At the PBEsol level, Sb4AlN5 (space group R3m) (on the lattice of In4AlN5) (remark: without LO-TO splitting) shows a highest zone-center phonon frequency of 654 cm-1.
According to PBEsol, Sc4Al3 (space group P6/mmm) (remark: without LO-TO splitting) has a highest zone-center phonon frequency of 379 cm-1.
According to LDA, B2 NiAl (space group Pm-3m) (-2% uniaxial strain along [110]) (remark: without LO-TO splitting) has a highest zone-center phonon frequency of 326 cm-1.
At the r²SCAN level, Ta2NiIrPt2Zn2 (space group C222) (+1.6% biaxial strain in the (001) plane, other dimensions held) (remark: without LO-TO splitting) shows a highest zone-center phonon frequency of 214 cm-1.
According to r²SCAN, intermetallic Co2PdPt5 (space group I4/mmm) (remark: without LO-TO splitting) has a highest zone-center phonon frequency of 236 cm-1.
At the PBEsol level, intermetallic Ca3Cu2 (space group Immm) (remark: without LO-TO splitting) shows a highest zone-center phonon frequency of 188 cm-1.
At the MACE-MPA-0 (machine-learned potential) level, intermetallic MoCu2Al (space group P4mm) (remark: without LO-TO splitting) shows a highest zone-center phonon frequency of 274 cm-1.
At the PBEsol level, intermetallic Ca2Al3 (space group Immm) (remark: without LO-TO splitting) shows a highest zone-center phonon frequency of 354 cm-1.
According to HSE06, yttrium cobalt ruthenium phosphide (Y2CoRu3P4) (space group C222) (remark: without LO-TO splitting) has a highest zone-center phonon frequency of 447 cm-1.
According to HSE06, LuRhAu2 (space group P4/mmm) (on the lattice of ScRhAu2) (remark: without LO-TO splitting) has a highest zone-center phonon frequency of 185 cm-1.
According to BLYP, zirconium monosulfide (ZrS) (space group P-62m) (remark: without LO-TO splitting) has a highest zone-center phonon frequency of 353 cm-1.
At the r²SCAN level, intermetallic Ag6In (space group C2/m) (remark: without LO-TO splitting) shows a highest zone-center phonon frequency of 145 cm-1.
Experiment gives unstrained SiC (3C (zinc blende), F-43m) a highest zone-centre phonon of 797.5 cm⁻¹ (292 K, FTIR reflectance). According to PBEsol, 8H-silicon carbide (space group P6_3mc) (+3% uniaxial strain along [1-100]) (remark: without LO-TO splitting) has a highest zone-center phonon frequency of 932 cm-1.
According to HSE06, intermetallic TiNbAl4 (space group F-43m) (remark: without LO-TO splitting) has a highest zone-center phonon frequency of 568 cm-1.
At the SevenNet-l3i5 (machine-learned potential) level, InB2N3 (space group P3m1) (remark: without LO-TO splitting) shows a highest zone-center phonon frequency of 1212 cm-1.
At the r²SCAN level, SnCdCu2S2Te2 (space group Fmm2) (remark: without LO-TO splitting) shows a highest zone-center phonon frequency of 293 cm-1.